Simulation summary

| formula | symmetry | system | method | remark | result | measured |
|---|---|---|---|---|---|---|
| Fe7Re6 | R-3m | - | PET-OMat-S (machine-learned potential) | - | bulk modulus 258 GPa | - |
| Pd4CuSe | C2/m, monoclinic | - | r2SCAN | - | formation energy -0.09 eV per atom | - |
| AgRuF6 | P-31c, trigonal | under an applied pressure of 20 GPa | HSE06 | - | volume 11.1 Å³ per atom | - |
| SiO2 | Ia-3d | -1.5% biaxial strain in the (111) plane | DD-PBE0 | - | theoretical smallest direct gap 10.62 eV | unstrained SiO2 (P42/mnm): optical gap 8.75 eV (single crystal, 290 K, optical absorption threshold) |
| RhTa | Pm-3m, cubic | lattice parameters set to ScRh values | PBEsol | - | extinction coefficient at 589 nm 1.748; refractive index at 193 nm 1.063 | - |
| Sc4SbTe4 | C2/m, monoclinic | under uniaxial strain of +2% in the [001] direction | HISS | - | volume 28.0 Å³ per atom | - |
| MgTa2O6 | Cmmm | - | HSE06 | doubtful: it includes the strain energy of another functional's geometry | formation energy -2.95 eV per atom | - |
| W4GaGeC2 | P-6m2 | - | RPA@r2SCAN | - | formation energy 0.11 eV per atom | - |
| AuRh3 | Pm-3m, cubic | - | PBEsol | - | elastic constant C44 126.9 GPa; Poisson's ratio (Hill average) 0.331; longitudinal speed of sound in a polycrystal 5.148 km/s; transverse speed of sound in a polycrystal 2.589 km/s; elastic Debye temperature 355.8 K | - |
| In2Cu2Au7 | Immm, orthorhombic | - | MACE-MPA-0 (machine-learned potential) | - | lowest optical phonon at the zone centre (negative if imaginary) 35.65 cm⁻¹ | - |
| Mg3Ag2P2S | P4/mmm | - | WC | - | density of states within about 0.2 eV of the Fermi level 0.365 states/eV per atom | - |
| Cd3Zn4S3Te4 | R3m | - | PET-OMat-S (machine-learned potential) | - | formation energy -0.50 eV per atom | - |